Task: estimate the GGA-PBE result for rhombohedral LiHSe (space group R3m).
Answer: density 2.35 g/cm3, signed distance to the hull of all other phases (positive above) 59 meV/atom and cohesive energy of the solid 2.75 eV/atom

Q: What does PBE, for the best-conducting or the mean polarisation give for tetragonal Bi2Au2Cs (space group I4/mmm) (wavelength: 1550, thickness: 10)?
A: The lowest plasmon energy for the electric field along the most conductive direction or averaged over directions is 8.30 eV.

Task: estimate the HSE result for trigonal BiTlSe2 (space group P3m1).
Answer: calculated bandgap 0.56 eV

Q: What does r²SCAN+rVV10 give for orthorhombic AlNaSeS (space group Ima2)?
A: The minimum optical vibrational frequency is 41 cm-1, the highest optical phonon frequency for q → 0 including the nonanalytic term is 486 cm-1 and the vibrational frequency of sodium moving in phase with its own copies is 123 cm-1.

Q: What does r²SCAN give for hexagonal GaKGe (space group P63/mmc)?
A: The volume is 27.9 Å^3/atom.

Task: estimate the r²SCAN result for antiperovskite InNi3C.
Answer: solar absorptance αs (flat surface) 52 %, localized surface plasmon resonance quality factor −ε1/ε2 at 633 nm 0.00, reflectivity at 633 nm 45 %, T_vis (daylight, 10 nm thick film) 39 %, reflectance difference between polarizations at 633 nm 0 points and mean imaginary relative permittivity ε″ due to interband transitions in the 800–2500 nm range 24.6

Task: estimate the at 0 K, r²SCAN result for tetragonal HfCaLi2O4 (space group I-4m2).
Answer: largest linear electro-optic coefficient at constant strain 1.98 pm/V, clamped n³r along the optimal direction 13.2 pm/V and maximum clamped n³r/ε (ε along the applied field) 0.65 pm/V

Task: estimate the r²SCAN+rVV10 result for orthorhombic TiCuCsSe3 (space group Cmc21).
Answer: magnetic moment per atom 0.00 μ_B/atom

Q: What does r²SCAN give for monoclinic AlMg2LiNa4F12 (space group P21)?
A: The heat of formation is -3.47 eV/atom.

Q: What does r²SCAN give for cubic SnFe3 (space group Pm-3m)?
A: The density is 8.49 g/cm3, the signed distance to the hull of all other phases (positive above) is 92 meV/atom, the cohesive energy of the solid is 4.22 eV/atom and the total DOS at the Fermi energy is 0.39 per eV per atom.

Task: estimate the GGA-PBEsol result for PbS (space group Cmcm).
Answer: calculated minimum direct band gap 0.96 eV and calculated E_gap with SO coupling 0.62 eV
In experiments on PbS (phase not stated), the band gap is 0.41 eV (bulk value). In experiments on PbS (rocksalt, Fm-3m), the smallest direct gap is 0.41 eV (300 K, direct).

Task: estimate the Boltzmann equation in PET-MAD, on a structure that the potential relaxed and DFT didn't result for calcite-type ScBO3 (space group R-3c) (temperature: 300).
Answer: coherence fraction κC/κL at 300 K (MLIP, BTE) 3 %, proportion of heat-carrying phonon scattering due to 4-phonon interactions at 300 K (Peierls-Boltzmann equation, machine-learning force field) 6 % and phonon mean free path at which the normalized cumulative κL reaches 0.5 (BTE with an MLFF, T = 300 K) 29.4 nm

Q: What does r²SCAN+rVV10 give for cubic PdCs2Cl6 (space group Fm-3m)?
A: The density is 3.75 g/cm3, the signed distance to the hull of all other phases (positive above) is -77 meV/atom and the cohesive energy of the solid is 3.07 eV/atom.

Task: estimate the HSE06 with spin-orbit coupling result for monoclinic AuSbTe (space group C2/c).
Answer: valley splitting Δv of the valence band edge at the HSE06 level 0.000 meV

Task: estimate the r²SCAN, Reuss's bound at 300 K result for ZnV2O6 (space group Pbcn).
Answer: BR (300 K, r2SCAN) 147.3 GPa
In the lab, ZnV2O6 (monoclinic ambient phase, C2/m) shows a bulk modulus of 129 GPa (300 K, high-pressure synchrotron powder XRD).

Task: estimate the r²SCAN result for tetragonal MoTaN (space group P4/nmm).
Answer: heat of formation -0.89 eV/atom